Calculated properties

When monoclinic CuAsO4 (No. 15) is calculated with r2SCAN (remark: the crystal is unstable), the energy cost of O2 loss is -1.33 eV per molecule.

When orthorhombic MnNi5 (No. 65) is calculated with r2SCAN, the maximum local magnetic moment is 3.54 μ_B, the spontaneous magnetization is 1.24 T, the absolute DOS spin polarization at E_F is 49 % and the energy gain of the FM state over the most stable alternative spin configuration is 54 meV per magnetic atom.

When TlMgF3 fluoroperovskite is calculated with DD-RSH-CAM, the calculated band gap energy E_g from DD-RSH-CAM is 6.61 eV.

We ran r2SCAN on a neutral O vacancy in TmAlO3 (Pnma) (O-rich) and found that its defect formation enthalpy ΔH_f is 7.25 eV.

We ran r²SCAN+rVV10 on InTe-I and found that its ρ_calc is 6.28 g/cm3, its cohesive energy of the solid is 2.95 eV per atom and its total DOS at the Fermi energy is 0.024 per eV per atom. In the lab, it shows a density of 6.29 g/cm³ (298 K).

We ran r²SCAN+rVV10 on monoclinic Ba2GeSi3O10 (No. 4) and found that its shear modulus μ is 34 GPa and its Young's modulus E is 85 GPa.

We ran r²SCAN+rVV10 on interstitial O in Cd2ZnTe2Se (Cmc21) and found that its binding energy (BE) of one additional O atom is 0.66 eV, its relaxation volume of one O interstitial is 8.5 Å³ and its change in the cell's net magnetic moment due to a single oxygen interstitial is 0.00 μ_B.

We ran r2SCAN on the triclinic Ti2Ta4Nb5(010) surface (No. 2) and found that its surface energy γ is 2.47 J/m^2.

We ran r²SCAN+rVV10 on the rhombohedral In6SnBr8(01-15) surface (No. 148) (remark: perhaps lowered by a distortion) and found that its surface energy γ is 0.18 J/m^2.

When Ta3Ge (P42/n) is calculated with r²SCAN+rVV10, the bulk modulus K is 218 GPa.

When C40 TaGe2 is calculated with r²SCAN, at 300 K with vibrations, the vibrationally corrected r²SCAN volume at 300 K is 16.18 A^3/atom. When it is measured, the volume is 15.79 Å³/atom (diffraction).

When tetragonal Ta4CoNi (No. 97) is calculated with r2SCAN, the bulk modulus K is 235 GPa.

When Mg2Ga2Te2S3 (P-3m1) is calculated with r²SCAN+rVV10, the ρ_calc is 4.16 g/cm3, the decomposition energy ΔE_d (compound minus competing phases) is 22 meV/atom and the cohesive energy of the solid is 3.69 eV per atom.

We ran r²SCAN+rVV10 on orthorhombic YMnIr (No. 74) and found that its maximum local magnetic moment is 3.48 μ_B, its spontaneous magnetization is 0.00 T, its absolute DOS spin polarization at E_F is 0.00 % and its energy gain of the FM state over the most stable alternative spin configuration is -133 meV per magnetic atom.

We ran HSE06 on rhombohedral Ca3PbSe4 (No. 166) and found that its calculated smallest valence-to-conduction band separation at the same k-point is 2.51 eV, its calculated band gap including spin-orbit coupling is 2.06 eV, its ρ_calc is 4.93 g/cm3 and its decomposition energy ΔE_d (compound minus competing phases) is 13 meV/atom.

We ran r2SCAN on V_N^{0} in cubic Zr7TaN8 (No. 225) and found that its M_tot(with vacancy) − M_tot(pristine) is 0.00 μ_B.

We ran r²SCAN+U+rVV10 on the orthorhombic BaGd2NiO5(010) surface (No. 71) and found that its ionization potential (IP) is 5.53 eV.

We ran r2SCAN on the rhombohedral Er2GaAl3(0001) surface (No. 166) and found that its surface energy γ is 1.37 J/m^2.

We ran r²SCAN+rVV10 on RbInBi (P4/nmm) and found that its ρ_calc is 5.74 g/cm3, its decomposition energy ΔE_d (compound minus competing phases) is 45 meV/atom, its cohesive energy of the solid is 2.39 eV per atom and its total DOS at the Fermi energy is 0.29 per eV per atom.

When monoclinic Zr3SnO8 (No. 3) is calculated with G0W0 from r²SCAN (with r²SCAN's spin-orbit coupling added), the smallest direct bandgap in single-shot GW (G₀W₀) with spin–orbit effects is 5.81 eV and the calculated minimum direct gap minus fundamental gap from G0W0 with spin-orbit coupling is 0.13 eV.

When triclinic Hg8Zn3FeSe12 (No. 1) is calculated with r²SCAN+rVV10, the atomic volume is 26.6 A^3/atom.

When orthorhombic Zn2VN3 (No. 36) is calculated with HSE06, the calculated smallest valence-to-conduction band separation at the same k-point is 2.53 eV. Experiment gives Zn2VN3 (alloy, P63mc) a band gap of 2.15 eV (film, optical transmittance edge).

When the monoclinic PtSi15B8P8(22-3) surface (No. 5) is calculated with r2SCAN, the surface energy γ is 1.48 J/m^2.

When hexagonal BaMg2In6O12 (No. 174) is calculated with HSE06, the calculated bandgap is 3.37 eV.